When Cd₂MgSeTe₂ (Imm2, No. 44) is calculated with GGA-PBEsol, the lowest optical phonon at the zone centre (negative if imaginary) is 33.88 cm⁻¹. We ran MACE-MPA-0 (machine-learned potential) on Ca₂AgAuO₄ (C2/m, No. 12) and found that its shear modulus (Hill average) is 35.52 GPa, its Young's modulus (Hill average) is 92.69 GPa, its Poisson's ratio (Hill average) is 0.305, its longitudinal speed of sound in a polycrystal is 4.406 km/s, its transverse speed of sound in a polycrystal is 2.335 km/s and its elastic Debye temperature is 320.1 K. We ran HSE06 hybrid DFT on Si₇C (P4̄m2, No. 115) ((110) plane strained biaxially by -1.6%) and found that its energy relative to the unstrained cell is 6.275 meV/atom and its mean in-plane stress, positive in tension is -3.664 GPa. We ran HSE12s on ScGe₂ (Cmcm, No. 63) ((001) plane strained biaxially by +1%) and found that its volume is 19 Å³/atom. When NbWIrO₉ (P3m1, No. 156) is calculated with PET-OMat-S (machine-learned potential), the elastic constant C44 is 165.6 GPa, the Poisson's ratio (Hill average) is 0.283, the longitudinal speed of sound in a polycrystal is 7.497 km/s, the transverse speed of sound in a polycrystal is 4.121 km/s and the elastic Debye temperature is 561.2 K. When CaGa2Se4 (P-42m) is calculated with GGA-PBEsol, the calculated smallest direct gap is 1.174 eV. When Cs5H3F2 (C2/m) (-1.2% biaxial strain in the (001) plane) is calculated with PET-MAD-S 1.6 (machine-learned potential), the volume is 29 Å³/atom. We ran GGA-PBEsol on Hf₂RuCu (P4/mmm, No. 123) (remark: without LO-TO splitting) and found that its highest zone-center phonon frequency is 182 cm-1. When FePt₂Ni (Cmmm, No. 65) is calculated with GGA-PBEsol, the density of states within about 0.4 eV of the Fermi level is 0.962 states/eV per atom, the spin polarisation near the Fermi level is -50.59 % and the largest spin moment on one atom is 3.177 μB. When GaSc₃N₄ (R3̄m, No. 166) is calculated with HSE06 hybrid DFT, the calculated band gap is 1.5 eV. When K₃Ag₃P₂ (R3̄m, No. 166) is calculated with vdW-DF3-opt2, the volume is 26 Å³/atom. We ran r2SCAN meta-GGA on γ-TeO₂ and found that its lattice constant b is 4.882 Å, its lattice constant c is 8.784 Å, its density is 5.575 g/cm³ and its mean distance to the nearest neighbour is 1.875 Å. In the lab, TeO2 (P212121) shows b = 4.881 Å (single crystal, 296 K, single-crystal X-ray diffraction, on the paper's own axes). In the lab, TeO2 (α (paratellurite), P41212) shows a density of 6 g/cm³ (single crystal). We ran GGA-PBEsol on LaPdGaSi (R3m) and found that its elastic Debye temperature is 305.3 K. When Ca₂LaO₂ (R3̄m, No. 166) is calculated with HSE12, the density of states within about 0.2 eV of the Fermi level is 0.306 states/eV per atom. We ran r2SCAN meta-GGA on MoCrB₂ (Amm2, No. 38) and found that its density of states within about 0.2 eV of the Fermi level is 0.525 states/eV per atom and its mean Fermi velocity is 4.401 10⁵ m/s. We ran GGA-PBEsol on SrRhF₆ (R3̄, No. 148) and found that its elastic constant C13 is 4.88 GPa, its elastic constant C33 is 25.20 GPa, its elastic constant C44 is 16.66 GPa, its largest spin moment on one atom is 0.592 μB, its Poisson's ratio (Hill average) is -0.077 and its longitudinal speed of sound in a polycrystal is 2.039 km/s. When InGaAl₂N₃Sb (Pm, No. 6) (at the lattice parameters of InGaAl₂N₃As) is calculated with GGA-PBEsol, the calculated band gap is 0.0 eV. We ran HSE06 hybrid DFT on NbNiCo₄ (F4̄3m, No. 216) and found that its volume is 12 Å³/atom. We ran r2SCAN meta-GGA on BaMgSF2 (P4mm) and found that its density is 4.171 g/cm³, its mean distance to the nearest neighbour is 2.325 Å, its lattice constant a is 4.228 Å, its lattice constant c is 5.161 Å and its mean distance from the Ba site to its 8 nearest neighbours is 2.933 Å. When Sc₃OsRuAu (I4/mmm, No. 139) is calculated with GGA-PBEsol, the longitudinal speed of sound in a polycrystal is 4.846 km/s, the transverse speed of sound in a polycrystal is 2.571 km/s and the elastic Debye temperature is 333.9 K. When SrZnC₂O₆ (R3̄, No. 148) ((101̄0) plane strained biaxially by +1.5%) is calculated with HSE06 hybrid DFT, the calculated smallest direct gap is 6.686 eV, the energy relative to the unstrained cell is 2.022 meV/atom and the mean in-plane stress, positive in tension is 1.817 GPa. We ran r2SCAN meta-GGA on IrAl₅ (Pmmm, No. 47) and found that its density is 6.072 g/cm³, its mean distance to the nearest neighbour is 2.664 Å, its lattice constant a is 2.860 Å, its lattice constant b is 3.788 Å, its lattice constant c is 8.258 Å and its mean distance from the Ir site to its 12 nearest neighbours is 2.724 Å. When Mg₂CuIn (Cmmm, No. 65) is calculated with HSE06 hybrid DFT, the density of states within about 0.2 eV of the Fermi level is 0.226 states/eV per atom and the mean Fermi velocity is 12.71 10⁵ m/s. When Sr₂Au₂InAg (P1, No. 1) is calculated with GGA-PBEsol, the density of states within about 0.4 eV of the Fermi level is 0.525 states/eV per atom, the highest zone-centre vibration of the computed cell is 147.5 cm⁻¹ and the energy of mixing from SrAuAg and SrAuIn in the C2/m structure is 13.65 meV/atom. When In₂BP₃ (Imm2, No. 44) is calculated with rMS-RPBEl, the hole mass (harmonic mean over directions) is 0.193 m_e. When NaS (R3m, No. 160) is calculated with M06-2X, the calculated band gap is 4.5 eV. When Li₂HgPbTe₄ (I4̄2m, No. 121) is calculated with PET-MAD-S 1.6 (machine-learned potential), the formation energy is -0.5 eV/atom. We ran HSE06 hybrid DFT on HgCl₂ (P3m1, No. 156) (at the lattice parameters of HgBr₂) and found that its calculated band gap is 3.3 eV. Measurements on unstrained HgCl2 (Pnma) find a band gap of 4.4 eV. We ran PET-OMat-S (machine-learned potential) on Mg₂CoCu₃ (R3̄m, No. 166) and found that its bulk modulus is 98 GPa. When In₃Al₂P₂As₃ (R3m, No. 160) ((0001) plane strained biaxially by +0.5%) is calculated with HSE06 hybrid DFT, the strain normal to the (0001) plane is -0.268 %. We ran r2SCAN meta-GGA on Sc₄Au₃In (R3̄m, No. 166) ((101̄0) plane strained biaxially by -1%) and found that its volume is 20 Å³/atom. When Sr₂ZnAl₇ (P4̄m2, No. 115) is calculated with DFT-LDA, the formation energy is -0.3 eV/atom.